Calculated properties

DFT-LDA run on LiGa3 (Pm-3m, #221) finished: density of states within about 0.2 eV of the Fermi energy = 0.328 states/eV per atom, average Fermi velocity = 12.70 10⁵ m/s
DFT (PBE) run on WTaN2 (P3m1, #156) finished: density of states within about 0.2 eV of the Fermi energy = 0.758 states/eV per atom, average Fermi velocity = 2.587 10⁵ m/s
DFT (PBEsol) run on face-centered cubic potassium finished: density of states within about 0.2 eV of the Fermi energy = 0.758 states/eV per atom, average Fermi velocity = 8.097 10⁵ m/s, shear modulus (VRH average) = 1.30 GPa, isotropic Young's modulus in the Voigt–Reuss–Hill (VRH) scheme = 3.50 GPa, c11 = 4.24 GPa, c12 = 3.48 GPa; vs lab value: K (bcc, Im-3m): Young's modulus 3.6 GPa; K (phase not stated): shear modulus 1.3 GPa (90 K, low reliability)
PBE+SOC run on rock-salt hafnium nitride finished: density of states within about 0.2 eV of the Fermi energy = 0.301 states/eV per atom, average Fermi velocity = 10.74 10⁵ m/s
DFT (PBEsol) run on fluorite-type PtGa2 (Fm-3m, #225), (110) plane strained biaxially by -1% finished: density of states within about 0.2 eV of the Fermi energy = 0.375 states/eV per atom, average Fermi velocity = 10.63 10⁵ m/s, directionally averaged bare plasma frequency = 8.302 eV, ⟨ρλ⟩ (orientational average) = 8.041 10⁻¹⁶ Ω m², mean in-plane stress σ∥ (positive = tensile) = -1.468 GPa
DFT (PBEsol) run on B1 zinc selenide (remark: doubtful) finished: density of states within about 0.2 eV of the Fermi energy = 0.285 states/eV per atom
DFT-LDA run on TaPd2 (Immm, #71) finished: density of states within about 0.2 eV of the Fermi energy = 0.578 states/eV per atom, average Fermi velocity = 5.415 10⁵ m/s
DFT-LDA run on L12 YIn3, (001) plane strained biaxially by +1% finished: density of states within about 0.2 eV of the Fermi energy = 0.439 states/eV per atom, average Fermi velocity = 7.407 10⁵ m/s, strain energy Es = 1.969 meV/atom, mean in-plane stress σ∥ (positive = tensile) = 1.221 GPa
optB86b-vdW run on rock-salt YAs (Fm-3m), -1.5% biaxial strain in the (001) plane finished: density of states within about 0.2 eV of the Fermi energy = 0.113 states/eV per atom, strain energy Es = 7.695 meV/atom, mean in-plane stress σ∥ (positive = tensile) = -3.495 GPa
optB88-vdW run on HfWMoC2 (R3m, #160) finished: density of states within about 0.2 eV of the Fermi energy = 0.680 states/eV per atom
DFT (PBE) run on L11 PtCu (R-3m, #166), (0001) plane strained biaxially by +3% (remark: doubtful) finished: density of states within about 0.2 eV of the Fermi energy = 0.524 states/eV per atom, mean in-plane stress σ∥ (positive = tensile) = 9.047 GPa
DFT (PBEsol) run on CuAl3 (I4/mmm, #139) finished: density of states within about 0.2 eV of the Fermi energy = 0.338 states/eV per atom, average Fermi velocity = 12.70 10⁵ m/s, shear modulus (VRH average) = 36.75 GPa, isotropic Young's modulus in the Voigt–Reuss–Hill (VRH) scheme = 98.27 GPa, c11 = 168.5 GPa, c12 = 75.48 GPa
r2SCAN meta-GGA run on MoGeSi (I4mm, #107) finished: density of states within about 0.2 eV of the Fermi energy = 0.083 states/eV per atom
r2SCAN meta-GGA run on CdPd (P-6m2) finished: density of states within about 0.2 eV of the Fermi energy = 0.364 states/eV per atom, average Fermi velocity = 8.650 10⁵ m/s, directionally averaged bare plasma frequency = 6.807 eV, bare in-plane plasma frequency ωp,ab = 6.519 eV, ħω_p,c = 7.347 eV, ⟨ρλ⟩ (orientational average) = 10.26 10⁻¹⁶ Ω m²
DFT-LDA run on LaTe (lanthanum monotelluride) (Fm-3m, #225), constrained to the InTe lattice finished: density of states within about 0.2 eV of the Fermi energy = 0.576 states/eV per atom, average Fermi velocity = 7.452 10⁵ m/s
DFT (PBE) run on NiAs-type rhodium monotelluride finished: density of states within about 0.2 eV of the Fermi energy = 0.679 states/eV per atom, average Fermi velocity = 5.424 10⁵ m/s
DFT (PBEsol) run on Ni3Si (Pm-3m), -0.8% uniaxial strain along [111] (remark: doubtful) finished: density of states within about 0.2 eV of the Fermi energy = 0.455 states/eV per atom
DFT (PBEsol) run on alpha-Ti (P63/mmc) finished: density of states within about 0.2 eV of the Fermi energy = 1.068 states/eV per atom, average Fermi velocity = 2.742 10⁵ m/s, shear modulus (VRH average) = 45.08 GPa, isotropic Young's modulus in the Voigt–Reuss–Hill (VRH) scheme = 120.1 GPa, c11 = 179.1 GPa, c12 = 92.80 GPa; vs lab value: shear modulus 43.8 GPa (293 K), Young's modulus 110 GPa (annealed), C11 160 GPa (experimental value quoted from Landolt-Börnstein), C12 92 GPa (hcp)
DFT (PBE) run on anti-CdI2-type silver subfluoride, uniaxial strain ∥ [1-100]: -1% finished: density of states within about 0.2 eV of the Fermi energy = 0.119 states/eV per atom
DFT (PBE) run on TiIrAl2 (I-4m2), on the lattice of TiAgAl2 finished: density of states within about 0.2 eV of the Fermi energy = 0.625 states/eV per atom, average Fermi velocity = 3.524 10⁵ m/s
DFT (PBEsol) run on IrCuAl2 (P4/mmm, #123), constrained to the NiCuAl2 lattice finished: density of states within about 0.2 eV of the Fermi energy = 0.244 states/eV per atom, average Fermi velocity = 7.562 10⁵ m/s
DFT-LDA run on C54 TiSi2 (Fddd), -0.75% uniaxial strain along [010] finished: density of states within about 0.2 eV of the Fermi energy = 0.352 states/eV per atom, strain energy Es = 0.890 meV/atom, uniaxial normal stress (compression negative) = -2.705 GPa
DFT (PBEsol) run on AgAl (I41/amd, #141) finished: density of states within about 0.2 eV of the Fermi energy = 0.353 states/eV per atom, average Fermi velocity = 10.05 10⁵ m/s, directionally averaged bare plasma frequency = 8.017 eV, bare in-plane plasma frequency ωp,ab = 8.285 eV, ħω_p,c = 7.452 eV, ⟨ρλ⟩ (orientational average) = 8.491 10⁻¹⁶ Ω m²
r2SCAN meta-GGA run on AgCuIn (F-43m) finished: density of states within about 0.2 eV of the Fermi energy = 0.368 states/eV per atom, average Fermi velocity = 12.08 10⁵ m/s, shear modulus (VRH average) = 13.64 GPa, isotropic Young's modulus in the Voigt–Reuss–Hill (VRH) scheme = 38.76 GPa, c11 = 100.7 GPa, c12 = 71.83 GPa
rev-vdW-DF2 run on rock-salt lanthanum phosphide (remark: doubtful) finished: density of states within about 0.2 eV of the Fermi energy = 0.110 states/eV per atom
LDA (VWN) run on rock-salt YS (Fm-3m), -1.6% biaxial strain in the (001) plane finished: density of states within about 0.2 eV of the Fermi energy = 0.420 states/eV per atom, average Fermi velocity = 9.208 10⁵ m/s
DFT (PBE) run on 211 MAX phase Nb2AlC, under biaxial strain of -4.5% in the (10-10) plane, other dimensions fixed finished: density of states within about 0.2 eV of the Fermi energy = 0.356 states/eV per atom
r2SCAN meta-GGA run on TaWSi (P3m1, #156) finished: density of states within about 0.2 eV of the Fermi energy = 0.496 states/eV per atom, average Fermi velocity = 5.962 10⁵ m/s, directionally averaged bare plasma frequency = 5.434 eV, bare in-plane plasma frequency ωp,ab = 5.311 eV, ħω_p,c = 5.674 eV, ⟨ρλ⟩ (orientational average) = 10.53 10⁻¹⁶ Ω m²
DFT (PBE) run on fluorite-type niobium dihydride, uniaxial strain ∥ [001]: +1.2% finished: density of states within about 0.2 eV of the Fermi energy = 0.328 states/eV per atom, average Fermi velocity = 5.470 10⁵ m/s
DFT (PBE) run on Al (aluminum) (Fm-3m, #225) finished: density of states within about 0.2 eV of the Fermi energy = 0.412 states/eV per atom, average Fermi velocity = 14.34 10⁵ m/s, c11 = 110.8 GPa, c12 = 62.45 GPa, c44 = 31.01 GPa, directionally averaged bare plasma frequency = 12.43 eV; vs lab value: C11 108 GPa (fcc), C12 62 GPa (fcc, single crystal, 298 K), C44 28 GPa (fcc, single crystal, 298 K), plasma energy 14.8 eV
r2SCAN meta-GGA run on TiAl3-type NbGa3, (001) plane strained biaxially by -0.75% finished: density of states within about 0.2 eV of the Fermi energy = 0.137 states/eV per atom, directionally averaged bare plasma frequency = 2.183 eV, bare in-plane plasma frequency ωp,ab = 2.099 eV, ħω_p,c = 2.340 eV, ⟨ρλ⟩ (orientational average) = 51.78 10⁻¹⁶ Ω m², product of resistivity and electron mean free path in the ab plane = 60.58 10⁻¹⁶ Ω m²
RPBE run on rock-salt ScS (Fm-3m), +2% biaxial strain in the (111) plane finished: density of states within about 0.2 eV of the Fermi energy = 0.572 states/eV per atom, average Fermi velocity = 6.694 10⁵ m/s, directionally averaged bare plasma frequency = 6.174 eV, bare in-plane plasma frequency ωp,ab = 6.164 eV, ħω_p,c = 6.196 eV, ⟨ρλ⟩ (orientational average) = 9.179 10⁻¹⁶ Ω m²